Ag$_2$IInS$_2$ (#36) by r²SCAN+rVV10 -> energy relative to the most stable decomposition products 13 meV/atom
BiCl (C2/m) by HSE06 hybrid DFT -> calculated band gap 0.82 eV
PdBe$_{12}$ intermetallic (#139) by r2SCAN meta-GGA -> crystallographic density D$_x$ 3.24 g/cm³, energy relative to the most stable decomposition products 88 meV/atom, E$_{coh}$ 3.88 eV/atom, Fermi-level density of states 0.13 per eV per atom [measured: density 3.169 g/cm³ (X-ray density)]
thallium manganese thorium selenide (Tl$_2$Mn$_2$ThSe$_5$) (#12), transition: Néel by r²SCAN linear response, mean field -> T_N^MFA (linear response) 285 K
rhenium beryllium boride (Re$_2$BeB) (#38) by r2SCAN meta-GGA -> V/N 10.3 Å3/atom
ramsdellite-type O$_2$Ti by r2SCAN meta-GGA -> crystallographic density D$_x$ 3.90 g/cm³, energy relative to the most stable decomposition products 57 meV/atom, E$_{coh}$ 6.72 eV/atom [measured: density 3.87 g/cm³ (O2Ti-R (ramsdellite)); O2Ti (phase not stated): cohesive energy 436 kcal/mol (298 K)]
strontium calcium silver oxide (Sr$_3$CaAg$_2$O$_6$) (#8) by r²SCAN+rVV10 -> heat of formation -2.17 eV/atom
CaF$_2$HNa (#166) by r2SCAN meta-GGA -> V/N 14.6 Å3/atom
Sr2Nb2O7 (Cmc21) by DFT-LDA -> crystallographic density D$_x$ 5.38 g/cm³ [measured: density 5.1 g/cm³ (X-ray density)]
chalcopyrite BeP$_2$Si by HSE06 hybrid DFT -> calculated E$_g$ (direct) 1.87 eV
TbTeBr (Pnma) by a learned potential, quasi-harmonic to first order, on a structure that the potential relaxed and DFT didn't -> α$_L$ (directional avg., 300 K, ML potential) 14.7 ppm/K, Grüneisen γ (300 K, ML potential) 1.89, thermal pressure coefficient at 300 K from a machine-learning potential 2.85 MPa/K, linear thermal expansion coefficient along the a axis at 300 K from a machine-learning potential 20.5 ppm/K, b-axis CTE at 300 K (ML potential) 6.4 ppm/K, coefficient of linear thermal expansion parallel to c at 300 K (machine learning force field) 17.1 ppm/K
K$_2$NaO$_4$P (#82), gap: G0W0 by the Bethe-Salpeter equation (on r²SCAN's bands) -> BSE binding energy of the lowest singlet exciton 1.204 eV, energy separation from S$_1$ to the first bright excitonic state 813 meV, E(S$_1$) − E(T$_1$) 170.4 meV
CN (#58) by r²SCAN, of the electrons alone -> RI 2.248, n$_{max}$ − n$_{min}$ 0.143 [measured: CN (Pbca): refractive index 1.462 (film, at 670 nm, 100 K, two-laser interferometry)]
yttrium gallium oxide (YGaO$_3$) (#161) by r2SCAN meta-GGA -> heat of formation -2.95 eV/atom
Na2PtTe2 (Immm) by r2SCAN meta-GGA -> ion-clamped dielectric constant 7.87
In$_2$S$_2$Se (#109) by r²SCAN+rVV10 -> heat of formation -0.67 eV/atom
lithium calcium arsenide (LiCaAs) (#62) by HSE06+D3 -> calculated band gap 1.62 eV
thallium magnesium vanadium oxide (TlMgVO$_4$) (#62) by r²SCAN+rVV10 -> crystallographic density D$_x$ 5.92 g/cm³, energy relative to the most stable decomposition products 121 meV/atom, E$_{coh}$ 5.24 eV/atom
O$_8$Rb$_3$Ta (#121) by r2SCAN meta-GGA -> total (electronic + ionic) dielectric constant 8.0
potassium gold arsenide (K$_5$AuAs$_2$) (#194) by r²SCAN+rVV10 with independent particles and HSE06's gap, at long wavelengths -> long-wavelength birefringence in the independent-particle approximation 0.675, independent-particle refractive index in the long-wavelength limit 2.47
SrSn$_2$ intermetallic (#63) by r²SCAN+rVV10 -> transport spin polarisation P$_t$ (negative for minority spin) 0.0 %, v$_F$ (rms) 7.96 10⁵ m/s, lowest plasma frequency ω$_p$ along any direction 1.65 eV, resistivity scaling figure of merit ρ$_0$ × λ 15.7 10⁻¹⁶ Ω m², ρλ along the best axis 9.5 10⁻¹⁶ Ω m², highest ρλ among the transport axes 109.4 10⁻¹⁶ Ω m²
KHg2ScTe4 (C2/m) by r2SCAN meta-GGA -> V/N 34.5 Å3/atom
palladium iridium telluride (Pd$_5$IrTe$_4$) (#5) by r²SCAN+rVV10 -> heat of formation -0.31 eV/atom
wadeite-type K$_2$O$_9$Si$_4$, temperature: 300, bands: hse06, carriers: holes, doping: 19 by perturbation theory (r²SCAN) -> high-frequency dielectric constant ε$_∞$ used in the AMSET calculation 2.6